crystal	symmetry	system	functional	remark	cell volume per atom [Å³/atom]	measured
ordered CdPbS0.5Se1.5	P3m1, #156	-	LAK	-	34.1	-
Ta5Rh	P4/mmm	-	HSE06	-	17.2	-
RuAsTe	P21/c	-	r2SCAN	-	19.9	-
SnPbAg2Cl6	R3, #146	-	PBEsol	-	26.7	-
Al2GaBN4	I-42m, #121	at 9 GPa	PET-MAD-S 1.6 (machine-learned potential)	-	9.0	-
MgLaRhSi2	I-4m2	-	r2SCAN	-	18.9	-
SnInO3	P-31m, #162	-	r2SCAN+D3(BJ)	-	17.0	-
Ge3Ga3Sb3SeS2	P31m	-1% uniaxial strain along [11-20]	rVV10	-	27.1	-
Ti4Cr4C3N	I4mm	-	r2SCAN	-	10.7	-
ordered Ga0.2Al0.8Sb	I-4m2, #119	-	PBEsol	-	29.1	-
Al2Ga2N3P	P3m1, #156	-0.8% biaxial strain in the (0001) plane	LDA	-	12.4	-
β-beryllium oxide	-	-1.2% biaxial strain in the (001) plane	r2SCAN	-	7.0	unstrained BeO (P42/mnm): volume 6.97 Å³/atom (diffraction)
InAgTi	F-43m, #216	-	WC	-	20.6	-
Ga3B2NSb4	R3m, #160	-	PET-MAD-S 1.6 (machine-learned potential)	-	20.6	-
CaRu3SnGe	P-6m2	-	HSE06	doubtful	18.6	-
Pt2Pd2Zn	C2/m	-	r2SCAN	-	14.8	-
AuBaSi	P6_3/mmc, #194	-	HSE06	-	27.3	-
ordered Ba0.5Sr0.5In2O4	Pm, #6	-	r2SCAN	-	15.3	-
Li3YAs2	P-3m1	-	PBEsol	-	17.0	-
Sc3Ge	Pm-3m, #221	-	SevenNet-0 (machine-learned potential)	-	20.6	-
delafossite silver aluminate	R-3m, #166	-1.5% uniaxial strain along [1-100]	PET-OMAD-S (machine-learned potential)	-	10.9	unstrained AgAlO2 (P63/mmc): volume 11.09 Å³/atom (diffraction)
Ga2B4N3P3	C222, #21	-	PET-OMAD-S (machine-learned potential)	-	10.4	-
ordered Ga0.25Al0.75As0.5P0.25Sb0.25	Pm, #6	-	GFN1-xTB (tight binding)	-	22.9	-
AlCuC4N4	P-43m, #215	-	r2SCAN	-	19.7	-